Computed values

tetragonal rutile VO2 | PW91 | net magnetic moment: 0.33 μB per atom
CrNiSe2 (space group P-3m1, trigonal) | AM05 | net magnetic moment: 0.58 μB per atom
Fe2Au3Ni3 (space group P-4m2, tetragonal) | GGA-PBEsol | net magnetic moment: 1.05 μB per atom
CoFe (space group Cmmm, orthorhombic), at 6 GPa | GGA-PBE | net magnetic moment: 2.13 μB per atom [observed: CoFe (Pm-3m) at ambient pressure: saturation moment per atom 2.5 μB (0 K)]
Heusler Co2MnSi (space group Fm-3m), +4.5% shear strain between [110] and [001] | GGA-PBEsol | net magnetic moment: 1.25 μB per atom [observed: unstrained Co2MnSi (Fm-3m): saturation moment per atom 1.27 μB (ground state)]
BaFe2ZrO6 (space group P4/mmm, tetragonal) | PW91 | net magnetic moment: 0.52 μB per atom
VPt3SSe7 (space group P3m1, trigonal) | GGA-PBE | net magnetic moment: 0.12 μB per atom
SrCaRuTaO6 (space group F-43m, cubic) | GGA-PBEsol | net magnetic moment: 0.09 μB per atom
Co2GeSi (space group P21/m) | SCAN | net magnetic moment: 0.24 μB per atom
ilmenite-type MnSnO3 | LAK | net magnetic moment: 0.00 μB per atom
Co3Ag (space group Pmmm, orthorhombic) | GGA-PBEsol | net magnetic moment: 1.24 μB per atom
Li3Os3PdO8 (space group R-3m, rhombohedral) | LDA+U | net magnetic moment: 0.21 μB per atom
MoVSSe3 (space group P3m1, trigonal), -1% biaxial strain in the (0001) plane | PBE+D3(BJ) | net magnetic moment: 0.13 μB per atom
DyFeNi4 (space group P-6m2) | GGA-PBEsol | net magnetic moment: 1.45 μB per atom [observed: DyFeNi4 (P6/mmm): saturation moment per atom 0.773 μB]
KLaCrO4 (space group I4mm) | HSEsol | net magnetic moment: 0.29 μB per atom
FeCoNi2 (space group F-43m, cubic), at 3 GPa | GGA-PBE | net magnetic moment: 1.39 μB per atom
Sr2TiMnO6 (space group P4/mmm, tetragonal), +0.8% biaxial strain in the (001) plane | GGA-PBE (remark: not the ground state) | net magnetic moment: 0.30 μB per atom
Au2CoGeO4 (space group Pc) | r²SCAN | net magnetic moment: 0.00 μB per atom
MnFeNiO4 (space group Imma, orthorhombic) | GGA-PBEsol | net magnetic moment: 0.14 μB per atom
Fe3Co5 (space group Pmm2, orthorhombic) | WC | net magnetic moment: 2.08 μB per atom
CeCu2Ge2 (space group I4/mmm, tetragonal), +2.25% biaxial strain in the (001) plane, other dimensions held | GGA-PBE | net magnetic moment: 0.13 μB per atom
PdNi2 (space group I4/mmm, tetragonal) | GGA-PBE | net magnetic moment: 0.56 μB per atom
TlMnO3 (space group P6_3cm, hexagonal) | PBE+U | net magnetic moment: 0.80 μB per atom
Fe3Co2Ni (space group P4/mmm), +5.4% shear strain between [100] and [001] | GGA-PBEsol | net magnetic moment: 2.04 μB per atom
CoZn (space group P-6m2, hexagonal) | GGA-PBEsol | net magnetic moment: 0.64 μB per atom
Fe2MnNi (space group R-3m, rhombohedral) | vdW-DF-cx (remark: doubtful) | net magnetic moment: 0.55 μB per atom
BaFe2HfO6 (space group P4/mmm, tetragonal), on the lattice of BaAl2HfO6 | r2SCAN+rVV10 | net magnetic moment: 0.57 μB per atom
VNiSi (space group F-43m, cubic) | GGA-PBE | net magnetic moment: 0.30 μB per atom
CsAg2Fe2F7 (space group I4/mmm) | PBE+U | net magnetic moment: 0.00 μB per atom
MnPtGa (space group P6_3/mmc, hexagonal), +1% uniaxial strain along [1-100] | GGA-PBE | net magnetic moment: 1.14 μB per atom [observed: unstrained MnPtGa (Ni2In type, P63/mmc): saturation moment per atom 0.8767 μB (powder, 4 K, VSM magnetometry)]
RuMn3S8 (space group R-3, rhombohedral) | GGA-PBEsol | net magnetic moment: 0.25 μB per atom
MoMn (space group Cmmm, orthorhombic), -0.5% uniaxial strain along [100] | PW91 | net magnetic moment: 0.65 μB per atom